First-principles data

r²SCAN+rVV10 gives orthorhombic K2TiO2F2 in Imm2 a formation energy of -3.1 eV/atom.
r²SCAN+rVV10 gives monoclinic Bi3GaSe6 in C2 a formation energy of -0.4 eV/atom.
PBE gives rhombohedral Mn2Pd4BiSb in R-3m a formation energy of -0.2 eV/atom.
r2SCAN gives Li2Cd3H in P-3m1 a formation energy of -0.2 eV/atom.
r2SCAN gives orthorhombic NaAuS2 in Amm2 a formation energy of -0.6 eV/atom.
r2SCAN gives orthorhombic Rb2YF5 in Cmcm a formation energy of -3.7 eV/atom.
r2SCAN gives tetragonal Th2AuSb3 in P-4m2 a formation energy of -0.8 eV/atom.
r2SCAN gives cubic SnS in P2_13 a formation energy of -0.4 eV/atom. Experiment gives SnS (Pnma) a formation enthalpy of -105 kJ/mol.
PBEsol gives CaPtP in P-6m2 a formation energy of -1.2 eV/atom.
r²SCAN+rVV10 predicts that K2AcClF4 in P4/mmm has a formation energy of -3.6 eV/atom.
r²SCAN+rVV10 gives trigonal SnCl3 in P31c a formation energy of -1.2 eV/atom.
PBE predicts that tetragonal TiReTc2 in P4/mmm has a formation energy of -0.2 eV/atom.
r2SCAN gives trigonal Cu2SnS2 in P-3m1 a formation energy of -0.2 eV/atom.
r2SCAN gives tetragonal ReGa2Ge in P4_2/mnm a formation energy of -0.1 eV/atom.
r²SCAN+rVV10 gives trigonal Ti7C4O4 in P-3m1 a formation energy of -2.0 eV/atom.
r2SCAN gives monoclinic SrCdSi2O6 in C2/c a formation energy of -2.8 eV/atom.
r²SCAN+rVV10 gives tetragonal CuAlGeTe4 in I-4 a formation energy of -0.3 eV/atom.
r2SCAN predicts that rhombohedral LiV2WO6 in R3 has a formation energy of -2.5 eV/atom.
r2SCAN gives monoclinic TiGeO4 in P2_1/c a formation energy of -2.5 eV/atom.
r2SCAN predicts that tetragonal CsCo2Sb2 in I4/mmm (no spin) has a formation energy of -0.1 eV/atom.
vdW-DF-cx gives NaCl-type SnTe a formation energy of -0.3 eV/atom. Experimentally, SnTe (Fm-3m) has a formation enthalpy of -60.6 kJ/mol (give or take 0.043, at 298 K, by mass spectrometry of the vapour).
r2SCAN gives tetragonal HoCuAsF in P4/nmm a formation energy of -2.1 eV/atom.
r²SCAN+rVV10 predicts that tetragonal Ba2ZnBr2Cl4 in I4/mmm has a formation energy of -2.3 eV/atom.
r2SCAN predicts that hexagonal SrAg5 in P6/mmm has a formation energy of -0.2 eV/atom.